KCu4MgV3O13 (P21/m): theory against experiment

Volume
- experiment: 12.12 Å³/atom (diffraction)
- calculated, r2SCAN meta-GGA: 11.97 Å³/atom
- calculated, r²SCAN+U: 12.04 Å³/atom